Simulation summary

compound, space group, theory, volume [Å3/atom], lab value
RbGa7, R-3m, r²SCAN, 22, volume 22.46 Å³/atom (diffraction)
TiNb5C4, C2/m, r²SCAN, 13, -
LaHf2F11, Ibam, r²SCAN, 16, -
Ti3Ni12Ga, P-6m2, r²SCAN, 11, -